{"compound": "LaTiSi2", "space_group": "Pmn21", "system": "(100) surface, 5.6 Å film", "method": "GGA-PBEsol", "density of states N(E) averaged over approximately EF ± 0.2 eV [states/eV per atom]": 0.975}
{"compound": "BiSbTe3", "space_group": "C2/m", "system": "free-standing 2D crystal, 1L", "method": "HSE", "conduction band minimum below the vacuum level [eV]": 4.17}
{"compound": "PbSnBr6", "space_group": "R3", "system": "free-standing 2D crystal, 1L", "method": "PBE+D3(BJ)", "cleavage energy Ecl [J/m^2]": 0.19}
{"compound": "rock-salt InSe", "space_group": "Fm-3m", "method": "r²SCAN", "density of states N(E) averaged over approximately EF ± 0.4 eV [states/eV per atom]": 0.419}
{"compound": "ordered In0.25Ga0.75As", "space_group": "P-43m", "system": "Si-on-As substitution, Si doping level: 12.5%", "method": "vdW-DF-C09", "calculated highest occupied to lowest unoccupied eigenvalue gap [eV]": 0.000}
{"compound": "TiMoSi4", "space_group": "P2/c", "system": "(001) surface, 8.9 Å film", "method": "GGA-PBEsol", "mean NN distance [angstrom]": 2.463, "separation of the film's two opposite outermost atomic planes [angstrom]": 7.600, "smallest interatomic separation [angstrom]": 2.396}
{"compound": "Ga2Al2SiO8", "space_group": "C2/m", "system": "(001) surface, 22.5 Å film", "method": "GGA-PBEsol", "calculated direct band gap [eV]": 1.598}
{"compound": "Zn3S2Se", "space_group": "Imm2", "system": "(0 1 0) facet, d_slab = 5.8 Å", "method": "Stillinger-Weber (force field)", "surface energy σ [J/m^2]": 1.14}
{"compound": "r-BN", "space_group": "R3m", "system": "free-standing 2D crystal, 1L", "method": "LDA", "calculated bandgap energy [eV]": 4.61, "experiment": "BN (R3m): optical gap = 6.15 eV (film, 1 layer, 4 K, deep-UV reflectance contrast)"}
{"compound": "NbWS2Se2", "space_group": "P-6m2", "system": "I-on-S substitution, site fraction 1/8", "method": "PBE+D3(BJ)", "density of states N(E) averaged over approximately EF ± 0.4 eV [states/eV per atom]": 0.412}
{"compound": "ordered In0.2Ga0.4Al0.4As", "space_group": "Cm", "system": "(0 1 0) facet, d_slab = 6.2 Å", "method": "PBE+D3(BJ)", "ionization potential [eV]": 5.15}
{"compound": "Au2SO4", "space_group": "Fddd", "system": "free-standing 2D crystal, 4-layer slab", "method": "HSE", "ionization potential [eV]": 6.23}
{"compound": "Hf4CrN5", "space_group": "I4/m", "system": "O substituting for N (next to 2 Cr and 4 Hf), 1 in 15", "method": "GGA-PBEsol", "density of states N(E) averaged over approximately EF ± 0.4 eV [states/eV per atom]": 0.393, "DOS spin polarization near EF [%]": 12.19, "net μ_spin per cell [μ_B]": 5.461, "largest local spin magnetic moment μ_spin [μ_B]": 1.971}
{"compound": "CoPtNi", "space_group": "P3m1", "method": "GGA-PBEsol", "magnetization M [μ_B/atom]": 0.89}
{"compound": "Heusler FeCo2Ge", "space_group": "Fm-3m", "method": "GGA-PBEsol", "remark": "doubtful", "density of states N(E) averaged over approximately EF ± 0.2 eV [states/eV per atom]": 0.893, "DOS spin polarization near EF [%]": -56.55}
{"compound": "NiFe", "space_group": "R-3m", "system": "(10-10) facet, d_slab = 3.6 Å", "method": "GGA-PBE", "WF [eV]": 4.54}
{"compound": "ordered Sn0.5Ge0.5O2", "space_group": "P-42_1m", "system": "(1 0 0) facet, d_slab = 9.2 Å", "method": "GGA-PBEsol", "conduction band minimum below the vacuum level [eV]": 6.31}
{"compound": "Ti2CoIrSb2", "space_group": "P-4m2", "method": "GGA-PBEsol", "volume per atom [Å3/atom]": 17.7}
{"compound": "ordered GaTe0.125Se0.875", "space_group": "P3m1", "system": "neutral Ga vacancy defect (site 1 of 8), vs. pure elements, 48 atoms/cell", "method": "r²SCAN+D3(BJ)", "remark": "doubtful: it includes the strain energy of another functional's geometry", "defect formation enthalpy ΔHf [eV]": 2.98}
{"compound": "beta-Mn2V2O7", "method": "GGA-PBE", "remark": "not the ground state", "unit-cell edge length a [angstrom]": 6.440, "lattice parameter b [angstrom]": 8.740, "unit cell dimension c [angstrom]": 5.051, "experiment": "a = 6.71, b = 8.726, c = 4.97 Å (on the paper's own axes)"}
{"compound": "PtSn2", "system": "slab cut parallel to the (111) plane, thickness of about 11 Å, with substitution of the outermost Sn by Ru", "method": "GGA-PBE", "WF [eV]": 5.19}
{"compound": "C3Si", "space_group": "P3m1", "system": "As-on-Si substitution, site fraction 1/9", "method": "r²SCAN", "unit-cell edge length a [angstrom]": 2.823, "unit cell dimension c [angstrom]": 4.733, "average of the 4 shortest interatomic distances from the doping site [angstrom]": 1.865, "per-atom volume change ΔV/V0 [%]": 0.710}
{"compound": "Ba2Sr2MoRuO8", "space_group": "Amm2", "method": "GGA-PBEsol", "volume per atom [Å3/atom]": 14.6}
{"compound": "LaLuY2O6", "space_group": "Cm", "system": "(010) surface, 5.5 Å film", "method": "GGA-PBEsol", "calculated direct band gap [eV]": 2.484}
{"compound": "anti-NiAs-type NbN", "system": "(10-10) facet, d_slab = 5.0 Å", "method": "r²SCAN", "surface energy σ [J/m^2]": 2.16}
{"compound": "cubic BaSnO3", "space_group": "Pm-3m", "system": "K-on-Ba substitution, site fraction 1/7", "method": "GGA-PBE", "remark": "doubtful: it includes the strain energy of another functional's geometry", "substitution energy E_sub [eV]": 4.41}
{"compound": "FeCo2O4", "space_group": "Imma", "method": "r²SCAN", "unit-cell edge length a [angstrom]": 5.787, "lattice parameter b [angstrom]": 5.859, "unit cell dimension c [angstrom]": 8.255}
{"compound": "YCoO3", "space_group": "R-3c", "system": "(11-20) surface, 5.3 Å film", "method": "GGA-PBE", "remark": "doubtful: the gap is so narrow that the bands may be crossed or inverted", "calculated direct band gap [eV]": 0.159}
{"compound": "Be2YN2Br", "space_group": "P-6m2", "system": "(11-20) facet, d_slab = 9.4 Å", "method": "GGA-PBE", "remark": "doubtful: the cells may differ in a second way, such as a distortion that only some of them made, so their differences needn't come from the stated change", "mean NN distance [angstrom]": 1.822, "separation of the film's two opposite outermost atomic planes [angstrom]": 11.37, "smallest interatomic separation [angstrom]": 1.596}
{"compound": "rock-salt ZnO", "space_group": "Fm-3m", "system": "(001) surface, 12.8 Å film", "method": "HSE06@PBE", "conduction band minimum below the vacuum level [eV]": 3.99, "experiment": "ZnO (P63mc): electron affinity = 4.35 eV (approximate)"}
{"compound": "diamond-cubic Ge", "space_group": "Fd-3m", "system": "(001) surface, 4.3 Å film, hydrogen-capped", "method": "GGA-PBE", "conduction band minimum below the vacuum level [eV]": 3.43}
{"compound": "ZB InP", "system": "(1 1 0) facet, d_slab = 10.4 Å", "method": "r²SCAN", "remark": "doubtful: it includes the strain energy of another functional's geometry", "surface energy σ [J/m^2]": 0.73, "experiment": "surface energy = 0.86 J/m² (single crystal, (110) face, indentation bend fracture)"}